Simulation summary

## GaGeTe (space group R-3m)
HSE06 hybrid DFT results
calculated least direct gap: 0.75 eV
calculated band gap with spin-orbit coupling: 0.66 eV

## BeGeN2 (space group Pna21)
HSE06 hybrid DFT results
calculated least direct gap: 5.10 eV
density: 4.99 g/cm³
experiment: BeGeN2 (Pmc21): band gap 4.9 eV (powder, diffuse reflectance)